Relaxed structures from a DFT study of γ-InSe (R3m) with As on 2% of the Se sites (3.4×10²⁰ cm⁻³); bulk layered crystal, periodic array of neutral dopants, site beside 3 In (in its layer's lower half, along z), at the undoped r2SCAN+rVV10 lattice

They can include metastable forms, forms that only their symmetry keeps from distorting, and reference structures, such as a clean host or a free molecule. Many lattices were held, and may come from another functional.

A doped cell (1 As, 50 In and 49 Se atoms), relaxed in r2SCAN+rVV10 on the undoped crystal's lattice:
100
Lattice="-10.048 -5.8012 8.4174 -10.048 5.8012 -8.4174 0 -11.6024 -8.4174" pbc="T T T"
In -10.047 -5.8 -14.077
Se -12.056 -6.961 -12.797
Se -8.029 -6.954 -12.818
Se -10.037 -3.477 -12.818
As -16.077 -9.282 -9.872
Se -12.021 -9.281 -9.707
Se -8.031 -9.281 -9.706
Se -4.026 -9.281 -9.706
Se -14.048 -5.77 -9.707
Se -10.044 -5.799 -9.71
Se -6.029 -5.798 -9.712
Se -12.053 -2.315 -9.706
Se -8.035 -2.322 -9.712
Se -10.051 1.153 -9.706
In -16.077 -11.512 -8.546
In -18.008 -8.167 -8.546
In -14.146 -8.167 -8.546
In -10.041 -8.118 -8.434
In -6.029 -8.118 -8.441
In -12.051 -4.637 -8.434
In -8.039 -4.641 -8.443
In -10.045 -1.162 -8.441
In -16.077 -11.621 -5.738
In -12.059 -11.602 -5.66
In -18.102 -8.112 -5.738
In -14.051 -8.112 -5.738
In -6.029 -8.119 -5.652
In -16.077 -4.642 -5.66
In -8.038 -4.641 -5.654
In -4.02 -4.641 -5.654
In -10.046 -1.161 -5.652
In -6.029 -1.161 -5.654
In -8.039 -11.601 -5.643
In -4.019 -11.601 -5.643
In -10.048 -8.122 -5.648
In -2.009 -8.122 -5.648
In -12.058 -4.641 -5.648
In -14.066 -1.162 -5.643
In -12.056 2.32 -5.643
In -8.038 2.321 -5.648
Se -16.077 -9.282 -4.477
Se -14.076 -12.755 -4.401
Se -10.049 -12.762 -4.379
Se -6.029 -12.764 -4.372
Se -12.069 -9.278 -4.401
Se -8.035 -9.279 -4.378
Se -4.023 -9.279 -4.378
Se -18.084 -5.813 -4.401
Se -14.069 -5.813 -4.401
Se -10.043 -5.798 -4.38
Se -6.029 -5.798 -4.382
Se -2.015 -5.798 -4.38
Se -16.077 -2.322 -4.379
Se -12.053 -2.319 -4.378
Se -8.036 -2.322 -4.382
Se -4.022 -2.322 -4.382
Se -14.068 1.161 -4.372
Se -10.047 1.155 -4.378
Se -6.029 1.154 -4.38
Se -10.085 -15.082 -1.289
Se -12.061 -11.6 -1.292
Se -8.058 -11.571 -1.289
Se -14.07 -8.123 -1.295
Se -10.053 -8.116 -1.289
Se -6.029 -8.111 -1.283
Se -16.077 -4.645 -1.292
Se -12.055 -4.648 -1.289
Se -8.036 -4.639 -1.281
Se -4.022 -4.639 -1.281
Se -18.104 -1.193 -1.289
Se -14.05 -1.193 -1.289
Se -10.038 -1.166 -1.283
Se -6.029 -1.163 -1.281
Se -2.019 -1.166 -1.283
In -12.065 -13.919 -0.017
In -14.067 -10.442 -0.026
In -10.055 -10.438 -0.017
In -6.029 -10.446 -0.032
In -16.077 -6.961 -0.026
In -12.061 -6.963 -0.023
In -8.043 -6.962 -0.017
In -4.015 -6.962 -0.017
In -18.086 -3.489 -0.017
In -14.067 -3.489 -0.017
In -10.051 -3.484 -0.017
In -6.029 -3.481 -0.01
In -2.007 -3.484 -0.017
In -12.061 0.002 -0.032
In -8.036 0.004 -0.017
In -4.021 0.004 -0.017
In -10.048 -10.442 2.769
In -12.06 -6.963 2.765
In -8.04 -6.963 2.774
In -14.067 -3.48 2.769
In -10.05 -3.481 2.774
In -6.029 -3.481 2.779
Se -10.053 -8.12 4.039
Se -12.058 -4.646 4.039
Se -8.037 -4.64 4.046
In -10.044 -5.799 8.385

A doped cell (1 As, 50 In and 49 Se atoms), relaxed in r2SCAN+rVV10 on the undoped crystal's lattice:
100
Lattice="-10.048 -5.8012 8.4174 -10.048 5.8012 -8.4174 0 -11.6024 -8.4174" pbc="T T T"
In -10.049 -5.802 -14.083
Se -12.052 -6.958 -12.814
Se -8.038 -6.96 -12.815
Se -10.047 -3.481 -12.815
Se -16.076 -9.282 -9.721
Se -12.055 -9.278 -9.718
Se -8.038 -9.281 -9.711
Se -4.022 -9.278 -9.718
Se -14.062 -5.801 -9.718
Se -10.046 -5.8 -9.712
Se -6.031 -5.8 -9.712
Se -12.057 -2.321 -9.711
Se -8.038 -2.323 -9.712
Se -10.046 1.155 -9.718
In -14.065 -8.12 -8.45
In -10.048 -8.122 -8.443
In -6.029 -8.122 -8.443
In -12.057 -4.641 -8.443
In -8.038 -4.641 -8.442
In -10.048 -1.161 -8.443
In -16.076 -11.603 -5.665
In -12.062 -11.596 -5.665
In -4.015 -11.596 -5.665
In -18.086 -8.121 -5.665
In -14.063 -8.119 -5.659
In -10.048 -8.119 -5.653
In -6.029 -8.119 -5.653
In -2.013 -8.119 -5.659
In -16.073 -4.648 -5.665
In -12.056 -4.642 -5.653
In -8.038 -4.641 -5.651
In -4.021 -4.642 -5.653
In -10.046 -1.161 -5.653
In -6.031 -1.161 -5.653
In -12.05 2.321 -5.665
In -8.038 2.316 -5.659
In -8.038 -11.606 -5.646
In -14.07 -1.159 -5.646
Se -14.072 -12.76 -4.396
Se -10.068 -12.731 -4.389
Se -6.009 -12.731 -4.389
Se -16.078 -9.283 -4.398
Se -12.06 -9.275 -4.387
Se -8.038 -9.275 -4.387
Se -4.016 -9.275 -4.387
Se -18.086 -5.807 -4.396
Se -14.063 -5.807 -4.387
Se -10.046 -5.8 -4.382
Se -6.031 -5.8 -4.382
Se -2.014 -5.807 -4.387
Se -16.06 -2.353 -4.389
Se -12.051 -2.324 -4.387
Se -8.038 -2.323 -4.382
Se -4.025 -2.324 -4.387
Se -14.03 1.162 -4.389
Se -10.04 1.159 -4.387
Se -6.036 1.159 -4.387
Se -10.048 -15.083 -1.303
Se -12.063 -11.602 -1.3
Se -8.038 -11.603 -1.304
Se -14.068 -8.122 -1.293
Se -10.038 -8.113 -1.278
Se -6.038 -8.113 -1.278
Se -16.079 -4.646 -1.3
Se -12.046 -4.637 -1.278
Se -4.031 -4.637 -1.278
Se -18.086 -1.161 -1.303
Se -14.068 -1.16 -1.304
Se -10.046 -1.173 -1.278
Se -6.031 -1.173 -1.278
Se -2.009 -1.16 -1.304
Se -8.038 -4.641 -1.203
In -12.06 -13.921 -0.032
In -8.038 -13.921 -0.038
In -14.067 -10.442 -0.026
In -10.049 -10.442 -0.034
In -6.028 -10.442 -0.034
In -16.076 -6.962 -0.026
In -12.056 -6.961 -0.019
In -4.021 -6.961 -0.019
In -18.086 -3.483 -0.032
In -14.068 -3.482 -0.034
In -2.009 -3.482 -0.034
In -16.075 -0.001 -0.038
In -12.057 0.001 -0.034
In -8.038 -0.002 -0.019
In -4.02 0.001 -0.034
In -8.038 -6.979 0.059
In -10.063 -3.472 0.059
In -6.014 -3.472 0.059
In -10.052 -10.449 2.753
In -12.055 -6.96 2.772
In -14.075 -3.48 2.753
In -8.038 -6.869 2.867
In -9.968 -3.527 2.867
In -6.109 -3.527 2.867
Se -10.065 -8.154 4.029
Se -12.094 -4.64 4.029
As -8.038 -4.641 4.198
In -10.05 -5.802 8.38
